DFT results

## C2H6Br2SSe (space group P21/c, monoclinic)
GW (G0W0 from r2SCAN) results
calculated E_g^dir: 4.218 eV

## gamma-Si3N4 (space group Fd-3m), -1.6% uniaxial strain along [110]
r2SCAN0 results
calculated E_g^dir: 5.787 eV
observed: unstrained Si3N4 (Fd-3m): band gap = 5.05 eV

## Ga4AlAsP4 (space group Imm2), +2.25% shear strain between [100] and [010]
HSE06 results
calculated E_g^dir: 2.153 eV
strain energy E_s: 1.278 meV/atom
shear stress: 0.865 GPa

## BiZnSrF (space group P4/nmm, tetragonal), +1.5% isotropic strain within the (001) plane
HSE06 results
calculated E_g^dir: 0.356 eV
strain energy E_s: 2.872 meV/atom
mean in-plane normal stress in the tension-positive convention: 1.375 GPa

## Ba3SiS4O (space group R3m, rhombohedral), pressurized to 2 GPa
PBEsol+SOC results
calculated E_g^dir: 2.721 eV

## BiGaIr2Nb2 (space group I-42d, tetragonal)
vdW-DF2 results
calculated E_g^dir: 0.405 eV

## LiYO2 (space group P63/mmc, hexagonal)
PBE0 results
calculated E_g^dir: 5.625 eV

## CdTe (space group Pnma)
rev-vdW-DF2 results
calculated E_g^dir: 0.843 eV
observed: CdTe (β, F-43m): band gap = 1.44 eV (300 K)

## GaAl4B3N8 (space group P3m1)
r2SCAN-L results
calculated E_g^dir: 1.459 eV

## C2N4O4Se3 (space group C2/c, monoclinic), using the C2N4O4S3 cell parameters
HSE06+D3(BJ) results
calculated E_g^dir: 1.755 eV
directional harmonic mean hole mass ⟨1/m_h*⟩⁻¹: 2.877 m0

## Ag4CdHgSn2S4Se4 (space group P1), at 2 GPa
HSE06 results
calculated E_g^dir: 0.931 eV

## CuMgRbTe2 (space group I-4m2, tetragonal), ε_[110] = +3%, uniaxial
DD-RSH-CAM results
calculated E_g^dir: 3.076 eV

## Pb2ZnGe2O7 (space group P-421m)
HSE06 results
calculated E_g^dir: 3.590 eV
median optical excitation energy: 8.653 eV

## ordered In0.625Al0.125Ga0.25P0.125As0.875 (space group Pm, monoclinic), -1.5% isotropic strain within the (100) plane
GW (G0W0 from HSE06) results
calculated E_g^dir: 0.926 eV

## As2S2Se (space group R3m, rhombohedral), under biaxial strain of +1% in the (0001) plane, other dimensions fixed
HSE06+D3 results
calculated E_g^dir: 1.236 eV
directional harmonic mean hole mass ⟨1/m_h*⟩⁻¹: 0.509 m0
strain energy E_s: 2.057 meV/atom
mean in-plane normal stress in the tension-positive convention: 1.587 GPa

## tristrontium tungstate (Sr3WO6) (space group Fm-3m, cubic), pressurized to 3 GPa
B3LYP results
calculated E_g^dir: 4.653 eV

## C6H9N3O2 (space group P21)
LDA results
calculated E_g^dir: 4.235 eV

## TiCdBr6 (space group R-3, rhombohedral)
HSE06 results
calculated E_g^dir: 2.327 eV

## GeSc2Se4, two-dimensional structure
HSE12s results
calculated E_g^dir: 1.173 eV

## Ga2BN3 (space group Imm2, orthorhombic), pressurized to 10 GPa
DD-RSH-CAM results
calculated E_g^dir: 4.936 eV

## carbon disulfide (CS2) (space group P42/mnm, tetragonal)
rev-vdW-DF2 results
calculated E_g^dir: 2.786 eV

## Pb5SrTe6 (space group C2/m, monoclinic)
AM05 results
calculated E_g^dir: 1.140 eV

## BiPbRb (space group P63mc, hexagonal), +1% isotropic strain within the (11-20) plane
PBE0 results
calculated E_g^dir: 1.069 eV

## ZnMg3CsPAs2 (space group Pmm2, orthorhombic)
QSGW results
calculated E_g^dir: 2.159 eV
median optical excitation energy: 5.173 eV

## MgCdHgTe3 (space group C2221)
MN12-SX results
remark: doubtful: differences from other cells or methods may come from unequal k-meshes, smearings or other settings
calculated E_g^dir: 1.437 eV

## ordered Mg0.2Zn0.8S0.2Te0.8 (space group I-4m2, tetragonal)
B3PW91 results
calculated E_g^dir: 2.600 eV

## C20H10N2 (space group P-1, triclinic), pressurized to 6 GPa
GW (G0W0 from HSE06) results
calculated E_g^dir: 1.883 eV

## LuSeO3F (space group P-1, triclinic)
HSE06 results
remark: doubtful
calculated E_g^dir: 5.633 eV

## C11H20N2S3 (space group P1, triclinic)
optPBE-vdW results
calculated E_g^dir: 2.296 eV

## C18H12ClN3O3 (space group P-1, triclinic), pressurized to 2 GPa
GW (G0W0 from r2SCAN) results
calculated E_g^dir: 3.763 eV

## RhYLiSb (space group F-43m, cubic)
HISS results
calculated E_g^dir: 1.330 eV
directional harmonic mean hole mass ⟨1/m_h*⟩⁻¹: 0.213 m0

## BaLaAlS4 (space group P21/m)
vdW-DF-C09 results
calculated E_g^dir: 1.925 eV